{"formula": "CdPb2SnTe4 (cadmium lead tin telluride)", "sg": "No. 10", "xc": "DFT-PBEsol", "formation enthalpy [eV atom⁻¹]": -0.3}
{"formula": "Rh3Al5", "sg": "Fmm2", "xc": "rVV10", "density of states within about 0.2 eV of the Fermi energy [states/eV per atom]": 0.410}
{"formula": "RuRh2Zn intermetallic", "sg": "No. 123", "xc": "HSE12s", "calculated energy band gap [eV]": 0.0}
{"formula": "RhSi2", "sg": "I4/mcm", "xc": "hybrid DFT (HSE06)", "calculated energy band gap [eV]": 0.0}
{"formula": "CaMgS2", "sg": "P4/mmm", "case": "+3.6% biaxial strain in the (001) plane", "xc": "TASK", "calculated energy band gap [eV]": 4.3}
{"formula": "ZnBiBr (zinc bismuth bromide)", "sg": "No. 63", "xc": "HSE06+D3(BJ)", "lowest optical phonon frequency at Γ (imaginary shown as negative) [cm-1]": 14.30}
{"formula": "RbNbO3 (rubidium niobate)", "sg": "No. 160", "xc": "DFT (r2SCAN)", "calculated energy band gap [eV]": 3.0}
{"formula": "NiAu4Ag", "sg": "P4/mmm", "xc": "r²SCAN+rVV10", "density of states within about 0.2 eV of the Fermi energy [states/eV per atom]": 0.437}
{"formula": "Mg2CdPd3Zn2", "sg": "Immm", "xc": "r²SCAN+rVV10", "formation enthalpy [eV atom⁻¹]": -0.5}
{"formula": "TiO2", "sg": "Fd-3m", "xc": "PET-OMAD-S (machine-learned potential)", "atomic volume [A^3/atom]": 24, "measured": "TiO2 (P42/mnm): volume 10.41 Å³/atom (diffraction)"}
{"formula": "AuCu2Zn intermetallic", "sg": "No. 139", "xc": "r²SCAN+rVV10+SOC", "density of states within about 0.2 eV of the Fermi energy [states/eV per atom]": 0.276, "average electron speed at the Fermi level [10⁵ m/s]": 11.69}
{"formula": "tetragonal scheelite bismuth vanadate", "xc": "hybrid DFT (HSE06)", "remark": "without LO-TO splitting", "maximum zone-center phonon frequency (no LO-TO splitting) [cm-1]": 857, "measured": "BiVO4 (C2/c): highest zone-centre phonon 831 cm⁻¹ (295 K, Raman scattering)"}